We ran r2SCAN+rVV10 on Ga2PtSiS6 (C2/c) and found that its formation energy per atom is -0.68 eV/atom. We ran r2SCAN+rVV10 on FrCsPtSb2 (Cmcm) and found that its shear modulus is 8 GPa and its Young modulus is 22 GPa. We ran r²SCAN on Zr3O3N2 (Cmcm) and found that its formation energy per atom is -2.90 eV/atom. We ran r²SCAN on NiMnSi2 (P21) and found that its volume is 11.3 Å3/atom. When Sc3GaN4 (R3m) is calculated with r²SCAN, the volume is 11.6 Å3/atom. When Al2La (Cmmm) is calculated with r²SCAN, the volume is 25.7 Å3/atom. When Mn3MoSm2Ge4 (Pm) is calculated with r²SCAN (remark: 4f moments left out; the magnetic order is undecided), the max. atomic moment is 3.84 μ_B, the saturation magnetization is 0.00 T and the abs(P(E_F)) is 0.00 %. We ran r2SCAN+rVV10 on AuSe3 (P-1) and found that its formation energy per atom is 0.00 eV/atom. We ran r²SCAN on AuPt2Pd (C2/m) and found that its ρ_calc is 18.32 g/cm^3, its formation energy with respect to competing phases is 23 meV/atom, its cohesive energy E_c is 4.75 eV/atom and its density of states at the Fermi level is 1.13 per eV per atom. We ran r2SCAN+U on TiScMnO5 (P-1) and found that its ρ_calc is 4.32 g/cm^3 and its formation energy with respect to competing phases is 15 meV/atom. We ran a Pourbaix diagram (r2SCAN, with tabulated energies of ions and oxides) on Fe24AsSe3S20 (Cmm2) and found that its maximum fraction of atoms other than O and H dissolved or released as gas at pH 0 between −0.2 and 0.2 V is 98 %, its volume of oxygen-bearing solid products relative to the original volume at the maximum Pourbaix decomposition energy (pH 0, −0.2 to 0.2 V) is 0.00 and its max. ΔG_pbx (pH 0, −0.2 to 0.2 V) is 0.45 eV/atom. We ran r²SCAN on MnTa2Mg (P4/nmm) (remark: the magnetic order is undecided) and found that its max. atomic moment is 3.30 μ_B, its saturation magnetization is 0.05 T and its abs(P(E_F)) is 3 %. We ran r2SCAN+rVV10 on GeTeSe (P21/c) and found that its volume is 33.9 Å3/atom. When K2Na7Sb3 (I4/mmm) is calculated with HSEsol, the magnetization M is 0.00 μB per atom. We ran HSE06 on ReSiO4 (C2/m) and found that its computed minimum direct band gap is 2.03 eV and its ρ_calc is 8.30 g/cm^3. When MoZn4N4 (P1) is calculated with r²SCAN, the formation energy per atom is -0.28 eV/atom.